formula & space group & system & functional & remark & calculated band gap Eg [eV] & measured \\
\hline
Mn-Pd-Ni compound MnPdNi4 & F-43m & - & mBEEF & - & 0.00 & - \\
AgAlS2 (silver aluminum sulfide) & Pna21 & at 6 GPa & DFT (r2SCAN) & - & 2.90 & AgAlS2 (I-42d) at ambient pressure: band gap = 3.13 eV (single crystal, room-temperature gap) \\
CoMn3Ni4 & P4/mmm & +1.6% uniaxial strain along [110] & PBEsol+DMFT & not the ground state & 0.00 & - \\
Rb2PdCl2FBr & Amm2 & - & DFT (LDA) & - & 1.36 & - \\
BaCd2Sb (barium cadmium antimonide) & P4mm & - & AM05 & - & 0.00 & - \\
ordered In0.5Al0.5N & P3m1 & +1.5% uniaxial strain along [0001] & LAK & - & 1.49 & In0.5Al0.5N (alloy, wurtzite, P63mc): optical gap = 2.56 eV (film, sputtered on sapphire, degenerate n-type 10^20-10^21 cm-3, Burstein-Moss shifted) \\
Sn2Ge2SSe3 & Pm & +3% biaxial strain in the (001) plane, other dimensions held & hybrid DFT (HSE06) & - & 1.49 & - \\
ordered Hf0.5Zr0.5Ge & R-3m & - & hybrid DFT (HSE06) & - & 0.00 & - \\
TlInCd2F4Cl2 & I4mm & at 1 GPa & DD-r²SCANH & - & 3.69 & - \\
Fe-Ni-Au compound Fe2Ni3Au & P4/mmm & on the lattice of Fe2Ni3Cu & MS-PBEl & - & 0.00 & - \\
Cs3TaS4 (cesium tantalum sulfide) & I-43m & on the lattice of Tl3TaS4 & hybrid DFT (HSE06) & - & 3.65 & - \\
Cd2Hg3STe4 & Cm & - & HISS+SOC & - & 0.50 & - \\
Ba4Ga3Si5 (barium gallium silicide) & P3m1 & - & DFT (PBEsol) & - & 0.00 & - \\
VHf2NbC4 (vanadium hafnium niobium carbide) & Cmmm & - & HSE12s & - & 0.00 & - \\
Ti-Nb compound Ti2Nb & I4/mmm & - & hybrid DFT (HSE06) & - & 0.00 & Ti2Nb (phase not stated): band gap = 0 eV (a metal, no gap) \\
SrCu2O4 (strontium copper oxide) & Pmna & on the lattice of CaCu2O4 & TASK & - & 1.04 & - \\